Computed values

With HSE06, we obtain for TlAs₄O₆I (P6/mmm) a computed smallest direct gap of 4.25 eV.
With r2SCAN, we obtain for Si6P2S (Pmma) a computed smallest direct gap of 0.37 eV.
Calculations on Ca(PF₆)F (P1̄) with r2SCAN yield a computed smallest direct gap of 8.35 eV.
With HSE06, we obtain for Ba₂CdAs₂ (barium cadmium arsenide) (Ibam) a computed smallest direct gap of 1.44 eV.
Calculations on Ba₂PtO (barium platinum oxide) (P6₃/mmc) with HSE06 yield a computed smallest direct gap of 2.16 eV.
With HSE06, we obtain for BiTeI (P3m1) a computed smallest direct gap of 1.73 eV. In the lab, BiTeI (P-3m1) shows a band gap of 0.38 eV.
Calculations on LuSnSbO₆ (P312) with HSE06 yield a computed smallest direct gap of 4.81 eV.
With r2SCAN+rVV10, we obtain for BeGa₂Br₄ (beryllium gallium bromide) (P2₁2₁2₁) a computed smallest direct gap of 2.93 eV.
With r2SCAN+U, we obtain for FeAsO4 (P-1) a computed smallest direct gap of 3.12 eV.
Calculations on RbCu₂I₃ (rubidium copper iodide) (Cmcm) with HSE06 yield a computed smallest direct gap of 3.60 eV.
With HSE06, we obtain for Na3AlTe3 (C2/c) a computed smallest direct gap of 3.00 eV.
Calculations on tetragonal SrTiO₃ with HSE06 yield a computed smallest direct gap of 3.39 eV. When it is measured, the band gap is 3.26 eV (perovskite, single crystal, 3 K, optical absorption).
Calculations on SrGaAsO (P6₃mc) with HSE06 yield a computed smallest direct gap of 2.16 eV.
Calculations on YScO₂Te (Cmcm) with HSE06 yield a computed smallest direct gap of 1.77 eV, a density of 5.50 g/cm^3 and an E_compound − E_competing phases of 41 meV atom⁻¹.
With r2SCAN+U+rVV10, we obtain for Ca₂FeO₃I (P4/nmm) a computed smallest direct gap of 2.54 eV.
Calculations on Mo₂O₄(P₂O₇) (P2₁/m) with HSE06 yield a computed smallest direct gap of 3.84 eV.